First-principles data

* HP3-silicon disulfide, P = 3 GPa: rSCAN volume 20.4 Å³ per atom [experiment: SiS2 (I-42d) at ambient pressure: volume 21.34 Å³/atom (diffraction)]
* Fe$_{3}$In$_{2}$B$_{2}$ (Cmmm, #65), moments aligned ferromagnetically: r2SCAN (remark: doubtful: it includes the strain energy of another functional's geometry) energy of formation 0.09 eV per atom
* ScPdSb$_{2}$ (P4/nmm, #129): r2SCAN density of states within about 0.4 eV of the Fermi level 0.562 states/eV per atom
* InAl3SbAs3 (P1): HSE06 theoretical band gap 1.53 eV
* trirutile-type MgBi$_{2}$O$_{6}$, uniaxially strained by -1.5% along [110]: r2SCAN lattice constant a 4.804 Å, lattice constant c 9.839 Å, density 7.874 g/cm³, mean distance to the nearest neighbour 2.075 Å, shortest distance from O to its first shell of neighbours 2.036 Å, longest distance from O to its first shell of neighbours 2.120 Å [experiment: unstrained MgBi2O6 (trirutile, P42/mnm): a = 4.826, c = 9.719 Å (X-ray diffraction)]
* Ta$_{2}$WFe (P4/mmm, #123), magnetic moments reversed on every other (001) plane: HSE06 (remark: doubtful: it includes the strain energy of another functional's geometry) energy relative to the ferromagnetic start 36.56 meV per Fe atom
* Ba$_{4}$AlInSn$_{2}$P$_{2}$ (Pm, #6): r2SCAN (remark: doubtful: the gap is so narrow that the bands may be crossed or inverted) theoretical smallest direct gap 0.404 eV
* D019 Mn$_{3}$Sn: HSE03 density of states within about 0.2 eV of the Fermi level 0.537 states/eV per atom, spin polarisation near the Fermi level -61.15 %, largest spin moment on one atom 4.293 μB [experiment: ordered moment 3 μB (hexagonal, AB-stacked breathing kagome, for Mn, neutron diffraction)]
* Pt$_{3}$Ni (P4/mmm, #123), uniaxially strained by -0.8% along [001]: MS-B86bl net moment 0.46 μB per atom
* Nb$_{2}$ZrSeTe$_{5}$ (P3m1, #156): rev-vdW-DF2 energy of formation -0.62 eV per atom
* Mn$_{2}$Au$_{4}$Ni$_{3}$ (C2/m, #12): PET-OMat-S (machine-learned potential) volume 14.6 Å³ per atom
* Ca$_{6}$MoWO$_{12}$ (R$\bar{3}$, #148), uniaxially strained by +2% along [11$\bar{2}$0]: r2SCAN energy relative to the unstrained cell 2.501 meV/atom, uniaxial stress, positive in tension 2.988 GPa
* Au$_{2}$Al$_{3}$Zn (Pn$\bar{3}$m, #224): optPBE-vdW (remark: doubtful) density of states within about 0.4 eV of the Fermi level 0.353 states/eV per atom
* Y$_{2}$SeO$_{6}$ (I$\bar{4}$2m, #121), ε$_{biax}$ = -1% in the (110) plane: PBEsol (remark: doubtful) hole mass (harmonic mean over directions) 1.841 m_e
* SrRuTeO6 (P-31m): HSE06 theoretical band gap 0.00 eV
* Ca$_{8}$Zn$_{6}$CdGa (Cmmm, #65): PET-OMat-S (machine-learned potential) volume 25.4 Å³ per atom
* Al$_{3}$B$_{3}$As$_{4}$Sb$_{2}$ (P3m1, #156): MACE-MPA-0 (machine-learned potential) elastic constant C44 27.48 GPa, Poisson's ratio (Hill average) 0.329, Vickers hardness (empirical estimate) 4.269 GPa, longitudinal speed of sound in a polycrystal 4.958 km/s, transverse speed of sound in a polycrystal 2.505 km/s, elastic Debye temperature 307.2 K
* Hf11Ru (Immm), -3.6% biaxial strain in the (010) plane, other dimensions held: r2SCAN mean distance to the nearest neighbour 2.808 Å, shortest distance from Ru to its first shell of neighbours 2.657 Å, longest distance from Ru to its first shell of neighbours 2.826 Å
* Ba10N4SeS3 (P1): HSE12s+SOC theoretical smallest direct gap 1.537 eV, hole mass (harmonic mean over directions) 2.641 m_e
* PtTeSe (P$\bar{3}$m1, #164): r²SCAN+D3(BJ) volume 22.7 Å³ per atom
* Mg10N4SeS3 (P1): PET-OMAD-S (machine-learned potential) volume 15.1 Å³ per atom
* NaO$_{4}$Cl (P4$_{2}$/nmc, #137): LDA (remark: doubtful: it includes the strain energy of another functional's geometry) energy of formation -0.82 eV per atom [experiment: NaO4Cl (Cmcm): formation enthalpy -383.3 kJ/mol (298 K)]
* ZrSiC$_{2}$ (R3m, #160): r2SCAN density 4.460 g/cm³, mean distance to the nearest neighbour 1.991 Å, lattice constant a 3.313 Å, lattice constant c 67.36 Å, mean distance from the Zr site to its 4 nearest neighbours 2.146 Å
* YNaPb$_{2}$S$_{4}$ (P2/m, #10): LAK (remark: doubtful) mean electron mass 0.49 electron masses
* SiCl2F3Br (Cmce), at 0.5 GPa: r²SCAN+D3(BJ) volume 20.3 Å³ per atom
* WCo$_{6}$Al$_{5}$ (Cmmm, #65), magnetic moments reversed on every other (001) plane: PBEsol density of states within about 0.4 eV of the Fermi level 0.753 states/eV per atom, largest spin moment on one atom 0.384 μB, energy relative to the ferromagnetic start 17.96 meV per Co atom
* C7H6ClN3O4S2 (P1), +1.5% biaxial strain in the (001) plane, other dimensions held: rVV10 (remark: doubtful: the k-points may have missed a band edge, or a crossing of bands) mean electron mass 5.14 electron masses
* TaRu (Cmcm, #63): HSE06 volume 16.0 Å³ per atom [experiment: TaRu (P4/mmm): volume 15.96 Å³/atom (diffraction)]
* Co3Mn (P-6m2), on the lattice of Co3Pt: PBEsol density of states within about 0.2 eV of the Fermi level 1.451 states/eV per atom, mean Fermi velocity 1.853 10⁵ m/s, spin polarisation near the Fermi level -36.96 %, largest spin moment on one atom 2.873 μB, orbital moment of the most magnetic element -0.004 μB [experiment: unstrained Co0.75Mn0.25 (alloy, Fm-3m): ordered moment 0.6 μB (for Co, average moment)]
* Pt$_{2}$Al (Pnma, #62), ε$_{biax}$ = -1.2% in the (010) plane: PET-MAD-S 1.6 (machine-learned potential) volume 14.5 Å³ per atom
* Hf3V2C3N2 (I4/mmm), on the lattice of Hf3Nb2C3N2: PBEsol elastic constant C33 353.0 GPa, elastic constant C44 137.4 GPa, Poisson's ratio (Hill average) 0.195, longitudinal speed of sound in a polycrystal 6.257 km/s, transverse speed of sound in a polycrystal 3.850 km/s, elastic Debye temperature 561.3 K
* K$_{2}$LiScBr$_{6}$ (P4/mbm, #127): r2SCAN theoretical band gap 1.59 eV